IrCa₂Si (R3m), neutral iridium vacancy (V_Ir), 28-site supercell; PBEsol; density of states within about 0.4 eV of the Fermi energy: 0.742 states/eV per atom
ordered Sn₀.₁₂₅Ge₀.₆₂₅Si₀.₂₅ (P3m1); PBEsol+SOC; density of states within about 0.4 eV of the Fermi energy: 0.130 states/eV per atom
NiCo₃Fe₄ (Pmmm), neutral iron vacancy (V_Fe) (next to 6 Co and 2 Ni), 32-site supercell; PBEsol; density of states within about 0.4 eV of the Fermi energy: 0.849 states/eV per atom; spin polarization near the Fermi level: -60.13 %; net spin magnetization integrated over the cell: 63.85 μ_B; maximum spin magnetic moment on a single atom: 2.763 μ_B
FeNi₃ (Cm); r²SCAN; density of states within about 0.4 eV of the Fermi energy: 0.862 states/eV per atom; spin polarization near the Fermi level: -67.13 %; maximum spin magnetic moment on a single atom: 3.052 μ_B; vs observed: FeNi3 (Pm-3m): ordered moment = 2.97 μB (for Fe, neutron diffraction)
Ru₂NiPt (P4mm); PBEsol (remark: doubtful); density of states within about 0.4 eV of the Fermi energy: 1.167 states/eV per atom
Ni₂Ge (P6₃/mmc), manganese-on-germanium substitution (Mn_Ge), with 16.7% manganese; r²SCAN; density of states within about 0.4 eV of the Fermi energy: 0.550 states/eV per atom; spin polarization near the Fermi level: -6.05 %; net spin magnetization integrated over the cell: 5.434 μ_B; maximum spin magnetic moment on a single atom: 3.826 μ_B
Al₂PtRh (Cmmm), neutral rhodium on the platinum site (Rh_Pt), 32-site supercell; AM05; density of states within about 0.4 eV of the Fermi energy: 0.318 states/eV per atom
RuSc₆P₂ (P31m), zirconium-on-scandium substitution (Zr_Sc) (11-fold site), 1 in every 18 substituted; HSE12s; density of states within about 0.4 eV of the Fermi energy: 0.603 states/eV per atom
B2 RuSi; HSE06; density of states within about 0.4 eV of the Fermi energy: 0.119 states/eV per atom
ordered Zr₀.₈Ti₀.₂C (C2/m), scandium-on-zirconium substitution (Sc_Zr) (site 1 of 2), 1 in every 12 substituted; r²SCAN; density of states within about 0.4 eV of the Fermi energy: 0.168 states/eV per atom
ZnCu₃Au₁₂ (P4/mmm); optPBE-vdW; density of states within about 0.4 eV of the Fermi energy: 0.294 states/eV per atom
Pt (Fm3̄m); WC; density of states within about 0.4 eV of the Fermi energy: 1.542 states/eV per atom
BiInMg₁₄ (P4/mmm), neutral bismuth on the magnesium site (Bi_Mg) (site 3 of 5), 32-site supercell; PBEsol; density of states within about 0.4 eV of the Fermi energy: 0.423 states/eV per atom
B2 PdCu (Pm-3m), Ga substituting for Cu, 3.7% Ga; PBEsol (remark: doubtful); density of states within about 0.4 eV of the Fermi energy: 0.863 states/eV per atom
Ga₅As₃Te₃ (Pmm2), germanium-on-gallium substitution (Ge_Ga) (next to 3 As and 1 Te), 1 in every 15 substituted; HSE12s; density of states within about 0.4 eV of the Fermi energy: 0.101 states/eV per atom
Ru₃HfC (Pm3̄m); r2SCAN+SOC; density of states within about 0.4 eV of the Fermi energy: 0.300 states/eV per atom
Ti2Ag (I4/mmm), Na substituting for Ag, 1 in 9; r²SCAN; density of states within about 0.4 eV of the Fermi energy: 0.788 states/eV per atom
Zn₃Ti₃N (Fd3̄m); optB88-vdW; density of states within about 0.4 eV of the Fermi energy: 0.734 states/eV per atom
Mg2LaSi2 (P4/mmm), neutral Si-on-Mg antisite, 40-atom cell; MS1; density of states within about 0.4 eV of the Fermi energy: 0.340 states/eV per atom
L12 Fe₃Ge, rhenium-on-iron substitution (Re_Fe), with 8.33% rhenium; HISS; density of states within about 0.4 eV of the Fermi energy: 0.249 states/eV per atom; spin polarization near the Fermi level: -5.79 %; net spin magnetization integrated over the cell: 31.7 μ_B; maximum spin magnetic moment on a single atom: 3.125 μ_B
ThCr2Si2-type Ru₂BaAs₂ (I4/mmm); r²SCAN; density of states within about 0.4 eV of the Fermi energy: 0.361 states/eV per atom
tetragonal YSi₂, niobium-on-silicon substitution (Nb_Si), 1 in every 20 substituted; r2SCAN+SOC; density of states within about 0.4 eV of the Fermi energy: 0.450 states/eV per atom
NiVP (P6̄2m), neutral vanadium vacancy (Vac_V), 27-site supercell; SCAN+rVV10; density of states within about 0.4 eV of the Fermi energy: 0.758 states/eV per atom
SnCuAg₂ (P4/mmm), manganese-on-copper substitution (Mn_Cu), 1 in every 8 substituted; LDA; density of states within about 0.4 eV of the Fermi energy: 0.332 states/eV per atom; spin polarization near the Fermi level: -7.74 %; net spin magnetization integrated over the cell: 4.037 μ_B; maximum spin magnetic moment on a single atom: 3.738 μ_B